DFT results

- trigonal CsKNaSb in No. 164: LDA lowest optical phonon at the zone centre (negative if imaginary) 38.58 cm⁻¹
- LaCu2P2 in I4/mmm: optB88-vdW density of states within about 0.2 eV of the Fermi level 0.318 states/eV per atom
- cubic Hf2MnRu in No. 225: PET-OMat-S (machine-learned potential) lowest optical phonon at the zone centre (negative if imaginary) 152.8 cm⁻¹
- InAl3SbAs3 in P3m1, on the lattice of GaAl3SbAs3: r²SCAN (remark: without LO-TO splitting) highest zone-center phonon 401 cm-1
- B1 zirconium nitride, +1.6% biaxial strain in the (110) plane, other dimensions held: PBEsol density of states within about 0.2 eV of the Fermi level 0.336 states/eV per atom, mean Fermi velocity 10.01 10⁵ m/s, Drude plasma energy (mean over directions) 8.657 eV, resistivity times mean free path, ρλ (mean over directions) 6.809 10⁻¹⁶ Ω m², energy relative to the unstrained cell 11.38 meV/atom, mean in-plane stress, positive in tension 9.347 GPa [measured: ZrN (Fm-3m): plasma energy 8.08 eV (film, Drude-Lorentz fit to a published dielectric function)]
- tetragonal HZO in No. 119, at 2.5 GPa: r²SCAN change in volume -1.267 %
- tetragonal MgO2Zn in No. 129: r2SCAN0 calculated band gap 5.04 eV [measured: Mg0.5Zn0.5O (alloy): band gap 4.5 eV (film, metastable solid solution)]
- PbSbNO2 in Ima2: mBEEF calculated smallest direct gap 0.777 eV
- cubic Nb4Rh4SbSn3 in No. 215, -1% biaxial strain in the (111) plane: HSE06 calculated band gap 0.00 eV
- Ni6Ga4AlIn in I4/mmm: MACE-MPA-0 (machine-learned potential) lowest optical phonon at the zone centre (negative if imaginary) 63.66 cm⁻¹
- NbMo2 in Fmmm: PET-OMAD-S (machine-learned potential) bulk modulus 222 GPa
- cubic Cs3FO4S in No. 215: PBEsol+D4 Poisson's ratio (Hill average) 0.311, longitudinal speed of sound in a polycrystal 3.249 km/s, transverse speed of sound in a polycrystal 1.703 km/s, elastic Debye temperature 201.5 K
- rhombohedral IrKSe2 in No. 166: HSE06 calculated band gap 1.96 eV
- cubic MoVW2 in No. 225, on the lattice of Nb2VMo: r²SCAN lowest optical phonon at the zone centre (negative if imaginary) 148.4 cm⁻¹
- tetragonal K2S4SnSr in No. 121, -1.5% biaxial strain in the (001) plane: DD-PBE0 calculated band gap 4.04 eV
- hexagonal InZn3 in No. 194: r2SCAN+SOC density of states within about 0.2 eV of the Fermi level 0.325 states/eV per atom
- orthorhombic BeCd2SeTe3Zn in No. 38: MS-B86bl electron effective mass 0.12 m_e
- orthorhombic tin monoxide in No. 31, +0.75% shear strain between [100] and [010]: LDA (remark: without LO-TO splitting) highest zone-center phonon 480 cm-1
- tetragonal Ag2CuTaTe4 in No. 111: PBEsol lowest optical phonon at the zone centre (negative if imaginary) 41.16 cm⁻¹, mean electronic relative permittivity 8.303, long-wavelength refractive index (mean over directions) 2.881
- tetragonal zirconia in No. 137: r²SCAN static dielectric constant 55.9 [measured: static permittivity 26 (tetragonal, ceramic, 298 K, at 100 kHz)]
- Sr2IrH5 in I4mm: r²SCAN lattice constant a 5.330 Å, lattice constant c 7.838 Å, density 5.556 g/cm³, mean distance to the nearest neighbour 1.942 Å [measured: Sr2IrH5 (fluorite-type metal lattice, Fm-3m): density 5.46 g/cm³]
- orthorhombic GaMn6Si3Sn2 in No. 65, at 16 GPa: HSE06 (remark: doubtful: the cell isn't fully relaxed) volume 12.2 Å³/atom
- BaAuGa2Si in I4mm: WC calculated band gap 0.00 eV
- Mg3BeS2Se2 in R3m: PET-MAD-S 1.6 (machine-learned potential) lowest optical phonon at the zone centre (negative if imaginary) 42.18 cm⁻¹
- rhombohedral As2HfZn in No. 166: HSE06 volume 19.8 Å³/atom
- cubic AlHfIrRu in No. 216: LDA volume 14.7 Å³/atom
- orthorhombic Br2Li5N in No. 71, at 12 GPa: LDA (remark: without LO-TO splitting) highest zone-center phonon 850 cm-1
- trigonal C3Hf2Ta in No. 164: PBEsol (remark: without LO-TO splitting) highest zone-center phonon 659 cm-1
- TaNbCrRu in P4mm: PBEsol bulk modulus 252 GPa
- orthorhombic As2B3InP2 in No. 38: optB88-vdW calculated band gap 0.00 eV
- orthorhombic AsBiGa2O8 in No. 65: r2SCAN+D4 hole mass (harmonic mean over directions) 1.528 m_e
- trigonal AlAsInSb in No. 156: PBEsol (remark: without LO-TO splitting) highest zone-center phonon 340 cm-1